{"formula": "cerium oxytelluride (Ce2O2Te)", "sg": "I4/mmm, no. 139", "xc": "PBEsol", "theoretical density [g/cm^3]": 7.288, "average nearest-neighbor distance [Å]": 2.546, "cell parameter a [Å]": 3.983, "length of lattice vector c [Å]": 12.63, "mean distance d_avg of the 4 nearest atoms from the Ce site [Å]": 2.324, "expt.": "a = 4.071, c = 12.904 Å (diffraction)"}
{"formula": "Al3B2As5", "sg": "Imm2", "xc": "HSE06", "theoretical density [g/cm^3]": 4.210, "average nearest-neighbor distance [Å]": 2.207, "cell parameter a [Å]": 3.711, "b [Å]": 18.67, "length of lattice vector c [Å]": 5.431, "mean distance d_avg of the 4 nearest atoms from the Al site [Å]": 2.430}
{"formula": "Cu5Zn4Tl", "sg": "P4/mmm", "xc": "r2SCAN", "theoretical density [g/cm^3]": 9.544, "average nearest-neighbor distance [Å]": 2.571, "cell parameter a [Å]": 3.044, "length of lattice vector c [Å]": 14.72, "mean distance d_avg of the 14 nearest atoms from the Tl site [Å]": 2.997}
{"formula": "ZrScRu7", "sg": "Cm, no. 8", "xc": "r2SCAN", "theoretical density [g/cm^3]": 9.826, "average nearest-neighbor distance [Å]": 2.567, "cell parameter a [Å]": 5.066, "b [Å]": 8.785, "length of lattice vector c [Å]": 6.612, "angle β between the conventional lattice vectors a and c [degrees]": 104.3}
{"formula": "LuBiC3N6", "sg": "R3, no. 146", "xc": "HSE06", "theoretical density [g/cm^3]": 4.633, "average nearest-neighbor distance [Å]": 1.410, "cell parameter a [Å]": 6.475, "length of lattice vector c [Å]": 14.93, "mean distance d_avg of the 6 nearest atoms from the Bi site [Å]": 2.494}
{"formula": "Pb2Hg2S3Te", "sg": "R3m, no. 160", "xc": "HSE06", "theoretical density [g/cm^3]": 6.619, "average nearest-neighbor distance [Å]": 2.710, "cell parameter a [Å]": 4.258, "length of lattice vector c [Å]": 49.81, "mean distance d_avg of the 4 nearest atoms from the Hg site [Å]": 2.596}
{"formula": "Cu4PbSiS4Se2", "sg": "Cm, no. 8", "xc": "r2SCAN", "theoretical density [g/cm^3]": 5.283, "average nearest-neighbor distance [Å]": 2.258, "cell parameter a [Å]": 6.646, "b [Å]": 11.59, "length of lattice vector c [Å]": 6.645, "angle β between the conventional lattice vectors a and c [degrees]": 107.6}
{"formula": "Fe12NiPd3", "sg": "Pm-3m, no. 221", "xc": "r2SCAN", "theoretical density [g/cm^3]": 8.649, "average nearest-neighbor distance [Å]": 2.511, "cell parameter a [Å]": 5.860, "mean distance d_avg of the 8 nearest atoms from the Pd site [Å]": 2.555}
{"formula": "Fe4CoAl2", "sg": "R-3m", "xc": "PBEsol", "theoretical density [g/cm^3]": 7.118, "average nearest-neighbor distance [Å]": 2.391, "cell parameter a [Å]": 3.962, "length of lattice vector c [Å]": 17.31, "mean distance d_avg of the 14 nearest atoms from the Al site [Å]": 2.615}
{"formula": "K2NbVS4", "sg": "P-6m2, no. 187", "xc": "PBEsol", "theoretical density [g/cm^3]": 3.873, "average nearest-neighbor distance [Å]": 2.592, "cell parameter a [Å]": 3.365, "length of lattice vector c [Å]": 15.31, "mean distance d_avg of the 6 nearest atoms from the K site [Å]": 3.050}
{"formula": "MgHfF6", "sg": "P-31c", "xc": "r2SCAN", "theoretical density [g/cm^3]": 5.017, "average nearest-neighbor distance [Å]": 1.980, "cell parameter a [Å]": 5.064, "length of lattice vector c [Å]": 9.444}
{"formula": "Ni3Sn", "sg": "P63/mmc, no. 194", "xc": "PBEsol", "theoretical density [g/cm^3]": 9.851, "average nearest-neighbor distance [Å]": 2.532, "cell parameter a [Å]": 5.231, "length of lattice vector c [Å]": 4.194, "mean distance d_avg of the 12 nearest atoms from the Sn site [Å]": 2.619, "expt.": "a = 5.296 Å (LT, Mg3Cd type, XRD)"}